| Formula | Space group | Case | Method | Result | experiment |
|---|---|---|---|---|---|
| Ca2Ti3O8 | C2/m | - | r²SCAN, of the electrons alone, at long wavelengths | n 2.109; Δn 0.324 | - |
| O₃PTl₂ | No. 61 | - | HSE | calculated direct band gap 3.46 eV | - |
| LuFeB2 | Pnma | - | r²SCAN | rms Fermi velocity 1.25 10⁵ m/s | - |
| FInO | No. 31 | - | r²SCAN+rVV10 | V/N 13.5 Å³/atom | FInO (Fddd): volume = 12.48 Å³/atom (diffraction) |
| delafossite AlCuO₂ | No. 166 | - | HSE | formation energy per atom -2.19 eV atom⁻¹ | - |
| bismoclite (BiClO) | - | - | r²SCAN+D4 | highest ²⁰⁹Bi NQR frequency 24.3 MHz | - |
| HfSe3 | P21/m | - | HSE06+D3 | calculated direct band gap 1.04 eV; calculated band gap in the presence of spin-orbit coupling 0.54 eV; ρ_calc 7.75 g/cm³; decomposition energy (negative if stable) -58 meV per atom | band gap = 1.02 eV |
| AlAuTe₂ | No. 72 | - | HSE | calculated VBM–CBM gap 1.53 eV | - |
| LiAl(CN2)2 | C2/m | - | r²SCAN+rVV10 | V/N 9.6 Å³/atom | - |
| CaGaZn | No. 187 | wavelength: 574, thickness: 10 | GGA-PBEsol | CIELAB chroma C*ab 15; flat-surface solar absorptance 34 %; daylight transmission through a film of thickness 10 nm 35 %; width of the hyperbolic energy window 0.00 eV | - |
| Zr2SnO5 | P21/c | - | r²SCAN | calculated Kane energy at the minimum direct band gap 0.00 eV | - |
| Cl₂Ge₃La₃ | No. 12 | - | r²SCAN+rVV10 | spin polarization of the current (negative for minority spin) 0.0 %; rms Fermi velocity 3.48 10⁵ m/s; smallest principal plasma frequency 0.64 eV; resistivity × mean free path (ρλ) 51.8 10⁻¹⁶ Ω m²; resistivity times electron mean free path along the axis where the product is smallest 23.4 10⁻¹⁶ Ω m²; (ρλ)_max (worst axis) 330.3 10⁻¹⁶ Ω m² | - |